Computed values

DFT (PBE) predicts that Fe5Pt3 (Im-3m) (on the lattice of Fe5Ni3) has a DOS within ~0.2 eV of E_F of 1.266 states/eV per atom, a spin polarisation near the Fermi level of -66.80 % and a largest single-site spin moment (m_max) of 2.654 Bohr magnetons.
DFT (PBE) gives BaPS3 (P21/c) a CBM effective mass of 1.20 m_e.
mBJ predicts that wurtzite ZnS (P63mc) has a CBM effective mass of 0.27 m_e. As measured, it has an electron mass of 0.28 m_e (experimental value quoted from Madelung's 1992 compilation).
DFT (PBE) predicts that HgZnS2 (R3m) (on the lattice of CdZnS2) has a bulk elastic modulus of 62 GPa.
GW (G0W0@PBE) predicts that Al3BN4 (P3m1) (at 6 GPa) has a theoretical band gap E_g of 6.10 eV.
PBE0@PBE predicts that TaNbO5 (Pmn21) (+3% [001] uniaxial strain) has a theoretical minimum direct band gap of 5.382 eV.
PET-MAD-S 1.6 (machine-learned potential) predicts that HfZrTi2O8 (Cmm2) (+1% [100] uniaxial strain, lateral dimensions fixed) has an E_strain of 1.564 meV per atom and a σ (uniaxial, tension positive) of 4.275 GPa.
DFT (PBE) predicts that Mo2SSe3 (P-3m1) (P-3m1 ordering, 5% unlike pairs) (remark: doubtful: it includes the strain energy of another functional's geometry) has an E_f of -0.71 eV/atom.